First-principles data

Compound  Symmetry  Case  Method  Remark  Result  experiment
GeSi2C2Sn  Imm2  -  MACE-MPA-0 (machine-learned potential)  -  minimum optical phonon frequency ω_min at the Γ point (imaginary modes negative) 78.29 cm-1  -
Hg₄SSe₃  P3m1, no. 156  -  PET-MAD-S 1.6 (machine-learned potential)  -  formation energy per atom -0.24 eV atom⁻¹  -
MgZnO2  R3m  +1.2% biaxial strain in the (0001) plane  DFT (PBEsol)  -  E_strain 2.671 meV atom⁻¹; mean in-plane stress σ_∥ (positive = tensile) 2.972 GPa  -
MnP-type nickel monogermanide  -  -  DFT (PBEsol)  -  unit cell dimension a 5.297 Å; lattice parameter b 3.460 Å; c 5.725 Å; ρ 8.312 g/cm3; ⟨d_NN⟩ 2.324 Å; shortest Ni–neighbor distance in the first coordination shell 2.324 Å  a = 5.381, b = 3.428, c = 5.811 Å (diffraction, on the paper's own axes)
barium strontium tantalum oxide BaSrTa₂O₆  P4/mmm, no. 123  -  TPSS  -  volume per atom 13.6 A^3/atom  -
mercury zinc telluride HgZnTe₂  P4̄m2, no. 115  (110) biaxial strain, ε = -3%  DFT (PBE)  -  out-of-plane strain normal to (110) 3.636 %  -
lanthanum scandium oxide  P3m1, no. 156  -  DFT (PBEsol)  without LO-TO splitting  highest phonon wavenumber at q = 0 (without LO–TO splitting) 576 cm-1  -
AuGaTe2  P-3m1  -  DFT-LDA  -  volume per atom 23.6 A^3/atom  -
AlB2-type magnesium diboride  P6/mmm, no. 191  [11̄00] axis strained uniaxially by +3%  PBE+D4  -  density of states at the Fermi level 0.233 states/eV per atom; Fermi-surface average of v_F 8.414 10⁵ m/s; E_strain 10.70 meV atom⁻¹; uniaxial stress (+ tensile, − compressive) 12.07 GPa  -
ZnSiO3  Imm2  -1.2% biaxial strain in the (100) plane  MACE-MPA-0 (machine-learned potential)  -  volume per atom 9.0 A^3/atom  unstrained ZnSiO3 (C2/c): volume 11.05 Å³/atom (diffraction)
tin tungsten oxide SnWO₅  Pmn2₁, no. 31  -  r2SCAN meta-GGA  doubtful: it includes the strain energy of another functional's geometry  formation energy per atom -1.96 eV atom⁻¹  -
NbTaCN  C2, no. 5  -  DFT-LDA  -  calculated bandgap energy 0.00 eV  -